First-principles data

crystal & space group & case & expt. & theory & remark & result \\
\hline
(100) InTaO₄ surface & Cmmm, #65 & 6.8-Å-thick slab & - & HSE06 & - & computed direct gap Eg,dir 3.181 eV \\
La2Ni3AlGe4 & C222 & Si substituting for Ge (site 1 of 3), 1 in 12 & - & HSE06 & - & average DOS within approximately ±0.4 eV of the Fermi level 0.310 states/eV per atom \\
(010) Nb₂VSe₄ surface & C2/m, #12 & 6.9-Å-thick slab & - & HSE06 & not the ground state & ionisation energy 4.91 eV \\
InGaN₂ & Cc, #9 & neutral v_N defect (site 2 of 4), 32-atom host supercell & In0.5Ga0.5N (alloy, wurtzite, P63mc): band gap 1.75 eV (film, 295 K, optical absorption) & r2SCAN+D3(BJ)-ATM & - & computed largest energy gap near the Fermi level 1.762 eV; computed highest occupied to lowest unoccupied eigenvalue gap 0.000 eV \\
BaTeSe₂ & P4mm, #99 & Rb_Ba defect, 1 of 8 replaced & - & HSE06 & - & average DOS within approximately ±0.4 eV of the Fermi level 0.197 states/eV per atom \\
(001) SrMgAu surface & Pnma, #62 & 17.8-Å-thick slab & - & PBEsol & - & electron work function 2.58 eV \\
InAl₂Sb₃ & Pm, #6 & - & - & evGW0@r2SCAN & - & computed largest energy gap near the Fermi level 1.460 eV; computed highest occupied to lowest unoccupied eigenvalue gap 1.460 eV \\
orthorhombic WTe₂ & - & two-dimensional (2D) nanosheet, 2L & - & rVV10 & - & average DOS within approximately ±0.2 eV of the Fermi level 0.190 states/eV per atom \\
Y₈Ge₃PS₄ & R-3m, #166 & neutral Yᵢ defect, 32-atom host supercell & - & optB88-vdW & - & average DOS within approximately ±0.4 eV of the Fermi level 0.277 states/eV per atom \\
V2RhC & P63/mmc & (11-20) surface, 4.2 Å film & - & PBEsol+DMFT & - & largest local d moment surviving at long times in the paramagnet 0.207 μ_B; maximum instantaneous local moment of a d shell 1.803 μ_B; quasiparticle mass enhancement 1/Z 1.225 \\
(10-10) ScMoO₂ surface & R-3m, #166 & 3.5-Å-thick slab & - & HSE06 & - & electron work function 3.97 eV \\
(001) B19 MoRh surface & - & 4.8-Å-thick slab & - & HSE06 & - & average DOS within approximately ±0.2 eV of the Fermi level 1.084 states/eV per atom \\
(11-20) InGaAsSb surface & P3m1, #156 & 4.3-Å-thick slab & - & HSE06 & - & ionisation energy 5.61 eV \\
Cu₄In₂SnSb & Pm, #6 & - & - & r2SCAN & - & formation energy per atom 0.06 eV per atom \\
AgCuIn₂Te₂S₂ & Fmm2, #42 & - & - & r2SCAN & - & average distance from Te to its 4 nearest neighbors 2.733 Å \\
TaNb₃N₅ & Cm, #8 & - & - & r2SCAN & - & mass density 8.684 g/cc; mean NN distance 2.109 Å; cell parameter a 9.718 Å; lattice constant b 4.278 Å; unit-cell edge length c 6.877 Å; angle β between the conventional lattice vectors a and c 134.9 deg \\
alpha-cristobalite SiO2 & P41212 & H substituting for O, 1 in 32 & - & r2SCAN & - & net spin magnetisation per cell 1 μ_B; maximum local spin moment 0.144 μ_B \\
Ba₃SiO₅ & I4/mcm, #140 & Rh_Si defect, 1 of 4 replaced & - & r2SCAN & - & cell parameter a 7.261 Å; unit-cell edge length c 11.62 Å; average of the 4 shortest interatomic distances from the doping site 1.884 Å; volume change per atom 1.982 % \\
YPSe4 & P-1 & - & - & HLE17 & - & electron effective mass 0.87 m_e \\
HfFe₆Ga₆ & Immm, #71 & neutral v_Ga defect (site 3 of 3), 26-atom supercell, referenced to the pure elements & - & r2SCAN & - & formation energy 2.63 eV \\
MgTe & R3m & Ca substituting for Mg (site 1 of 3), 1 in 21 & undoped MgTe (phase not stated): band gap 3.49 eV & HSE12 & - & computed largest energy gap near the Fermi level 3.591 eV; computed highest occupied to lowest unoccupied eigenvalue gap 3.591 eV \\
Sc₄Zr & C2/m, #12 & Hf_Sc defect, 1 of 24 replaced & - & PET-OMAD-S (machine-learned potential) & - & substitution energy 0.05 eV \\
(010) MgHg₂SSe₂ surface & Cmc2₁, #36 & 10.9-Å-thick slab & - & HSE06 & - & computed direct gap Eg,dir 1.824 eV \\
TaRhNi₂ & Amm2, #38 & neutral v_Ni defect (site 2 of 3), 32-atom host supercell & - & r2SCAN+SOC & - & average DOS within approximately ±0.4 eV of the Fermi level 0.461 states/eV per atom \\